{"compound": "Hf2Si2SO7", "space_group": "Cm", "method": "SCAN", "orientationally averaged effective hole mass (harmonic average) [m0]": 1.540}
{"compound": "Tl2SiF6 (thallium fluorosilicate)", "space_group": "Fm-3m", "system": "(111) plane strained biaxially by -3%, remaining dimensions unchanged", "method": "PBEsol", "remark": "without LO-TO splitting", "top zone-centre optical mode [cm-1]": 707, "experiment": "unstrained Tl2SiF6 (Fm-3m): highest zone-centre phonon = 690 cm⁻¹ (powder, ATR infrared spectroscopy)"}
{"compound": "CoPd3Si4", "space_group": "Pm", "system": "(001) biaxial strain, ε = +1.2%", "method": "PBEsol", "lattice parameter a [angstrom]": 5.533, "lattice parameter b [angstrom]": 3.381, "c-axis lattice parameter [angstrom]": 5.930, "density [g cm⁻³]": 7.342, "mean nearest-neighbour distance [angstrom]": 2.354, "shortest Si–neighbor distance in the first coordination shell [angstrom]": 2.304}
{"compound": "LiNi2Sn", "space_group": "Fm-3m", "system": "(110) biaxial strain, ε = -2%", "method": "PET-OMAD-S (machine-learned potential)", "strain energy [meV/atom]": 6.899, "mean in-plane stress (negative in compression) [GPa]": -4.457}
{"compound": "PtRhCo2", "space_group": "R-3m", "method": "PBE", "remark": "doubtful: it includes the strain energy of another functional's geometry", "formation energy per atom [eV/atom]": 0.04}
{"compound": "W2Re2SSe7", "space_group": "P3m1", "method": "revPBE", "remark": "doubtful: it includes the strain energy of another functional's geometry", "formation energy per atom [eV/atom]": -0.26}
{"compound": "MnNbC2", "space_group": "Amm2", "method": "PBE", "calculated VBM–CBM gap [eV]": 0.00}
{"compound": "Cd5SeTe4", "space_group": "I4/mmm", "system": "under an applied pressure of 4 GPa", "method": "LDA", "calculated VBM–CBM gap [eV]": 0.00, "experiment": "Cd5SeTe4 (alloy, F-43m) at ambient pressure: band gap = 1.43 eV (photoluminescence)"}